DFT results

Within sX-LDA, a (101) slab of Al2ZnSe4 in I-42m (4.9 Å film) is found to have an E_vac − E_VBM of 6.8 eV.
A neutral Al-on-Ag antisite in La3Ag2Al7 in R-3m (48-atom cell) was studied in r2SCAN, where its average outward movement of the atoms coordinating the defect site equals 0.011 angstrom and its displacement d_max of the most displaced host atom equals 0.023 angstrom.
Li at the Zn position in ZnCaSi in P63/mmc (1 in 8) was studied in PET-OMat-S (machine-learned potential), where its substitutional energy equals 0.4 eV.
Within DSH, Ge substituting for O in YVO4 in I41/amd (1 in 24) is found to have a calculated largest gap near EF of 3.007 eV, a calculated HOMO-LUMO energy gap ΔEHL of 3.007 eV, a total spin moment ms of the cell of 2 μB and a highest spin magnetic moment among all atomic sites of 0.828 μB. Experimentally, undoped YVO4 (zircon, I41/amd) has a band gap of 3.8 eV (single crystal, optical absorption and reflectance).
thortveitite-type Ca2As2O7 in C2/m was studied in HSE06, where its calculated minimum direct energy gap equals 5.760 eV.
A neutral Ir monovacancy (site 2 of 3) in Ir2K3O6 in R-3 (44-atom cell) was studied in rSCAN (remark: doubtful: differences from other cells or methods may come from unequal k-meshes, smearings or other settings), where its highest spin magnetic moment among all atomic sites equals 1.267 μB.
Within r2SCAN, In at the Zn position in ZnAuLaAs2 in P3m1 (1 in 9) is found to have a cell parameter a of 4.370 angstrom, a cell length c of 6.980 angstrom, an average distance from the dopant site to its 4 nearest neighbors of 2.732 angstrom and a change in average atomic volume of 1.170 %.
Within HSE12, a sheet of orthorhombic CuGeO3 in Pmma (1 layer) (remark: not the ground state) is found to have a CBM depth below vacuum of 4.2 eV.
Within MACE-MPA-0 (machine-learned potential), neutral antisite Ga on the As sublattice (site 5 of 6) in Al2Ga3BAs6 in P3m1 (48-atom cell, from the pure elements) is found to have an E_f of 1.3 eV.
Within r2SCAN, neutral antisite Ti on the Pd sublattice in BiGaPd2Ti2 in I-42d (24-atom cell) (remark: doubtful: the moment doesn't fit the electron count, so bands are partly filled on this k-mesh) is found to have a total spin moment ms of the cell of 4.332 μB and a highest spin magnetic moment among all atomic sites of 1.246 μB.
Hg2GeSiP4 in I-4 was studied in MACE-MPA-0+D3(BJ) (machine-learned potential), where its ΔEf equals 0.0 eV atom⁻¹.
Within BEEF-vdW, Al at the Pb position (site 3 of 3) in ordered PbHf0.75Ti0.25O3 in Pm (1 in 8) is found to have a total spin moment ms of the cell of 1.001 μB and a highest spin magnetic moment among all atomic sites of 0.206 μB.
Within r²SCAN+SOC, FeUC2 in P4/nmm is found to have a N(E) within ~0.4 eV of EF of 1.010 states/eV per atom.
A (110) slab of Hf5CN4 in C2/m (9.1 Å film) was studied in r²SCAN+SOC, where its vacuum work function equals 3.5 eV.
A neutral Mo vacancy in Mo3Ni in Pm-3n (32-atom cell, Mo-rich) was studied in OFR2 (remark: doubtful: it includes the strain energy of another functional's geometry), where its E_f equals 2.7 eV.
In at the Mg position in AlRh2Mg in P4/mmm (1 in 8) was studied in r2SCAN, where its cell parameter a equals 3.019 angstrom, its cell length c equals 6.156 angstrom, its average distance from the dopant site to its 14 nearest neighbors equals 2.857 angstrom and its change in average atomic volume equals 0.860 %.